Computed values

Formula	Symmetry	Case	lab value	Method	Remark	Result
InGa₃N₄	P3m1	-	InGa3N4 (alloy, P63mc): band gap = 2.55 eV (film, 105 nm, 295 K, optical transmission)	HSE06@PBE	-	theoretical band gap 1.88 eV
CdZnSe2	P-4m2	neutral Zn vacancy, under +3% of biaxial strain in the (001) plane, 32-atom cell, from the pure elements	-	PET-OMat-S (machine-learned potential)	-	energy of formation 3.16 eV
titanium dioxide(B)	-	(001) surface plane, 19.0 Å film	TiO2 (phase not stated): electron affinity = 4.1 eV (from conduction band minimum versus vacuum)	DFT-LDA	-	conduction band minimum below the vacuum level 4.52 eV
SiS2	Pa-3	(001) surface, 11.4 Å film	-	MS2	doubtful: it includes the strain energy of another functional's geometry	surface energy σ -1.48 J m⁻²
MoReS₄	Cm	-	-	DFT-LDA	doubtful: it includes the strain energy of another functional's geometry	E_f -0.79 eV atom⁻¹
RhCo₄Ni₂	R3m	-	-	DFT (PBE)	-	a-axis lattice constant 2.548 Å; unit-cell edge length c 43.14 Å; mass density 9.365 g/cm3; average nearest-neighbor distance 2.489 Å; min. internuclear distance 2.476 Å
La₃YO₄I₄	I4mm	-	-	vdW-DF-cx	-	electron effective mass 0.92 m0
K₂WBr₃Cl₃	Fmm2	-	-	PET-OMat-S (machine-learned potential)	doubtful: the cell and its end members may not have kept one structure	energy relative to the composition-weighted average of K₂WCl₆ and K₂WBr₆ in their Fm3̄m forms 1.459 meV atom⁻¹
MgAl2	P-3m1	(10-11) surface, 10.1 Å film	-	DFT (PBEsol)	-	electronic DOS in a window of about ±0.2 eV centered on the Fermi energy 0.460 states/eV per atom
zincblende gallium phosphide	-	-	-	optB88-vdW	-	highest Gamma-point phonon wavenumber of the calculated cell 349.6 cm-1
ilmenite magnesium metastannate(112̄0) surface	-	10.5 Å film	MgSnO3 (phase not stated): optical gap = 3.38 eV (film, direct allowed, spray-deposited from 1:1 Mg:Sn solution, annealed at 500 C, Tauc plot)	HSE06@PBE	-	theoretical band gap 3.08 eV
HfO2	P-3m1	sheet, 1 layer	-	PBE+D3(BJ)	-	cleaving energy 0.33 J m⁻²